Calculated properties

ordered CdSnSb0.5As1.5 [C2, No. 5] | r2SCAN with spin–orbit coupling (remark: The undoped crystal's own electrons and holes change the coefficient by 10 μV/K or more up to 10¹⁹ per cm³ at 300 K, up to 10¹⁹ at 600 K and up to 10²⁰ at 900 K, and the second set's often at heavier doping and lower temperature too. Those values, of which some even have their sign reversed, hang on the gap, and on giving electrons and holes the same relaxation time. r2SCAN usually makes a gap too narrow. HSE06 gives these bands a gap of 0.11 eV) | S (undoped, 300 K) -76 uV/K | S (undoped, 600 K) -60 uV/K | S (undoped, 900 K) -56 uV/K
aluminum germanide Al5Ge [Cmmm, No. 65] | r²SCAN | EPC constant λ 0.70 | proportion of the total e-ph coupling strength λ carried by the three lowest-lying branches 42 % | superconducting transition temperature 4.2 K | Tc (anisotropic) 4.5 K | McMillan Tc 4.8 K | Allen–Dynes Tc 5.0 K
RuB2 [Pmmn], electrons | HSE06 with spin–orbit coupling | thermoelectric power (TEP) at 900 K with doping of 1e+18 per cubic centimetre 2 uV/K | thermoelectric power (TEP) at 900 K with doping of 1e+19 per cubic centimetre 2 uV/K | thermoelectric power (TEP) at 900 K with doping of 1e+20 per cubic centimetre 2 uV/K | thermoelectric power (TEP) at 900 K with doping of 1e+21 per cubic centimetre 0 uV/K
epsilon-tantalum mononitride [P-62m, No. 189] | PBEsol with spin–orbit coupling | superconducting Tc for a Coulomb pseudopotential of 0.10 0.00 K | superconducting Tc for a Coulomb pseudopotential of 0.16 0.00 K
yttrium bismuth selenide YBiSe3 [P21/m, No. 11] | HSE06 with spin–orbit coupling | electrical conductivity per relaxation time σ/τ of the undoped material at 600 K 0.00019 ×10¹⁸ per Ω m s | electrical conductivity per relaxation time σ/τ of the undoped material at 900 K 0.0092 ×10¹⁸ per Ω m s
NbSe2Br2 [C2/m, No. 12], mobile electrons | HSE06 with spin–orbit coupling | thermoelectric power (TEP) at 300 K with doping of 1e+18 per cubic centimetre -683 uV/K | thermoelectric power (TEP) at 300 K with doping of 1e+19 per cubic centimetre -484 uV/K | thermoelectric power (TEP) at 300 K with doping of 1e+20 per cubic centimetre -287 uV/K | thermoelectric power (TEP) at 300 K with doping of 1e+21 per cubic centimetre -95 uV/K
CrSiTe3 (chromium silicon telluride) [R-3, No. 148] | r2SCAN+rVV10 | dω_max/dP 2.6 cm-1/GPa | γi of the highest-frequency mode 0.12 | smallest Gruneisen parameter of phonon modes at 50 cm-1 and above 0.12 | K0 25 GPa [observed: bulk modulus = 37 GPa]
K3MoCl6 [P21/c] | r2SCAN+U+rVV10 and HSE06 | electronic part of the relative permittivity (εel) 2.77 | phonon contribution to the static permittivity 3.62 | refractive index (RI) 1.66 | double refraction 0.018 | reflectance in the transparent region below the gap 0.062 | electronic part of the polarisability (αel) 23.9 Å³ per formula unit [observed: refractive index = 1.702 (greatest principal value, N'g)]